Calculated properties

crystal; space group; system; theory; remark; result; experimental value
NiIr2Zn; I4/mmm; -; r2SCAN; -; "G 84 GPa; Young modulus 227 GPa"; -
SrLaNi2O6; Fm-3m; -; r2SCANh; the magnetic order is undecided; net spin moment 0.1 μB per atom; -
Be4C3Si; No. 115; -; r2SCAN; -; "58.4 nm reflectivity calculated with time-dependent DFT 41.9 %; 30.4 nm reflectivity calculated with time-dependent DFT 0.84 %; absorption length at 58.4 nm (TDDFT) 9.2 nm; absorption length at 30.4 nm (TDDFT) 57.8 nm"; -
Bi12Ir15PtS15Sb5; No. 146; -; HSE06; -; calculated energy gap 1.1 eV; -
MgNb6O16; No. 1; -; r2SCAN; -; B_0 116 GPa; -
WC-type SeZr; -; -; r2SCAN; -; volume 20 Å3/atom; -
Pb3Cu2O4; Im-3m; -; r2SCAN+U; -; volume 26 Å3/atom; -
As6Ge6Mo3S15Se2Te5W8; No. 143; -; r2SCAN+rVV10; -; "mass density 6.68 g/cc; energy above the convex hull of competing phases 31 meV/atom; cohesive energy 4.79 eV/atom"; -
Ge2O6Pd; No. 136; temperature: 300, grain: 20, mass of: Pd, mass: 54.9; Boltzmann equation in r2SCAN, with Pd's mass set to 54.9; -; "off-diagonal share of the phonon thermal conductivity at 300 K from r2SCAN Boltzmann transport with one atomic species assigned a different mass 1.37 %; Γ_4ph/Γ_total of heat-carrying phonons at 300 K (r2SCAN, BTE, mass of one element changed) 4.9 %; phonon mean free path at 50% cumulative lattice thermal conductivity at 300 K (BTE, r2SCAN, one element's mass changed) 84.6 nm; r2SCAN phonon thermal conductivity in the a direction at 300 K from Boltzmann transport theory with one element's mass artificially altered 30.13 W/mK; b-axis lattice thermal conductivity at 300 K (BTE, r2SCAN) with the atomic mass of one element changed 30.13 W/mK; c-axis lattice thermal conductivity at 300 K from the Boltzmann transport equation in r2SCAN with the atomic mass of one element altered 40.33 W/mK"; -
Cd5Cs2Se8Sn; No. 15; temperature: 300; r2SCAN+rVV10; -; lattice thermal conductivity κ_L in the c direction at 300 K from the phonon BTE with the r2SCAN functional 0.26 W/mK; -
As4Ta; No. 15; (241) surface; r2SCAN+rVV10; perhaps lowered by a distortion; surface energy γ 0.8 J/m^2; -
AgAlBeMgTe4; No. 82; bands: hse06, direction: fastest, kelvin: 300, field: 100, length: 50; ensemble Monte Carlo (on r2SCAN's valleys corrected by HSE06); -; "electron v_d,max 0.88 10⁷ cm/s; field E at which electron v_d reaches 90% of v_max 42 kV/cm; relative decrease in electron velocity between the peak-velocity field and twice that field 11 %; electron drift velocity at 100 kV/cm 0.83 10⁷ cm/s; electron ⟨E⟩ at 100 kV/cm 0.163 eV; transient electron drift velocity averaged over the initial 50 nm at 100 kV/cm 0.98 10⁷ cm/s"; -
AgAsCa2Ni2O12V2; No. 142; -; Boltzmann equation in r2SCAN+U; -; "proportion of κ_lat carried by intermode tunnelling at 300 K calculated with r2SCAN+U 26 %; r2SCAN+U average phonon linewidth-to-frequency ratio at 300 K 2.1 %"; -
orthorhombic CrF6Li3; -; -; derived from harmonic phonons (r2SCAN+U, with PBEsol+U's Born charges); -; volumetric specific heat at 298 K from r2SCAN+U harmonic phonons 3.35 MJ/(m³·K); -
ordered Ga0.75Al0.25P; No. 121; (102) surface; r2SCAN; -; surface energy γ 0.9 J/m^2; -
As2Ge3; No. 12; temperature: 300; Boltzmann equation in PET-MAD, on a structure that the potential relaxed and DFT didn't; -; "relative coherence contribution to the lattice thermal conductivity at 300 K (BTE, machine-learned potential) 0.45 %; relative weight of the four-phonon channel in the scattering of phonons that carry heat, from MLIP-based Boltzmann transport at 300 K 9.8 %; thermal-conductivity-weighted median phonon mean free path at 300 K from the BTE with a machine-learning interatomic potential 92.4 nm; phonon thermal conductivity along a at 300 K from the BTE with MLIP force constants 8.39 W/mK; bb component of the lattice thermal conductivity tensor at 300 K (BTE with MLIP force constants) 25.53 W/mK; MLIP-based BTE lattice thermal conductivity along c at 300 K 12.15 W/mK"; -
potassium trifluorostannate(II); No. 62; -; r2SCAN; -; volume 19 Å3/atom; KSnF3 (P-1): volume 19.00 Å³/atom (293 K, diffraction)
gadolinium oxide; No. 2; -; r2SCAN; -; B_0 142 GPa; Gd2O3 (Ia-3): bulk modulus 125 GPa (powder, equation of state)
O4Sc2Zn spinel; -; -; r2SCAN; -; ε_∞ (r2SCAN) 4.15; -
NbO5Ta; No. 2; -; DD-r2SCANH with spin-orbit coupling; -; calculated energy gap 4.8 eV; -
B5CN4; R3m; (11-20) surface; r2SCAN; -; surface energy γ 2.8 J/m^2; -
InNSZn; No. 160; -; r2SCAN+rVV10; -; "G 42 GPa; Young modulus 111 GPa"; -
AlOs4Si3; No. 123; wavelength: 1240, thickness: 10; r2SCAN; -; "colour coordinate b* -12; metric chroma (C*) 13; solar absorptance of a flat surface 46 %; light transmittance τ_v of a layer of thickness 10 nm under daylight illumination 56 %; bandwidth of hyperbolic dispersion 0.00 eV; polarization-dependent reflectance difference (1240 nm) 6 points"; -
As3CsPt2; No. 166; -; r2SCAN; -; "mass density 6.72 g/cc; energy above the convex hull of competing phases 237 meV/atom; cohesive energy 3.83 eV/atom; Fermi-level density of states 0.13 per eV per atom"; -
GeSc2Se2; No. 129; -; r2SCAN; -; B_0 71 GPa; -
ordered PbI1.5Cl0.5; No. 31; -; HSE06; -; calculated energy gap 3.2 eV; -
CoScSi3; No. 65; -; r2SCAN; -; "mass density 4.15 g/cc; energy above the convex hull of competing phases 19 meV/atom; cohesive energy 5.12 eV/atom; Fermi-level density of states 0.42 per eV per atom"; -
Zr3Tl; Pm-3m; -; r2SCAN+rVV10; -; volume 22 Å3/atom; -
Cl3In4S; No. 221; -; r2SCAN+rVV10; -; volume 28 Å3/atom; -
Ru3V; No. 221; -; PBEsol; -; "G 155 GPa; Young modulus 398 GPa"; -
HgIn; I41md; -; r2SCAN, from the optical spectrum; -; Drude plasma frequency 7.61 eV; -
chalcopyrite As2BeGe; -; -; r2SCAN; -; "κ_L along a at 300 K (BTE, r2SCAN) 46.57 W/mK; lattice thermal cond. κ_latt ∥ b (T = 300 K, r2SCAN, Boltzmann eq.) 46.57 W/mK; lattice thermal conductivity κ_L in the c direction at 300 K from the phonon BTE with the r2SCAN functional 45.17 W/mK; thermal-conductivity-weighted median phonon mean free path at 300 K from r2SCAN BTE calculations 336.5 nm; Tr(κ_L)/3 of the isotopically pure material at 300 K (BTE, r2SCAN functional) 48.84 W/mK; fractional four-phonon contribution to the inverse lifetime of heat-carrying phonons at 300 K from Boltzmann transport theory at the r2SCAN level 5.9 %"; -